LAK run on Rb2PtSi2 [No. 164] finished: volume = 41 Å³ per atom
DFT-PBEsol run on rock-salt CdS [Fm-3m] finished: volume = 20 Å³ per atom; vs lab value: CdS (F-43m): volume 24.81 Å³/atom (diffraction)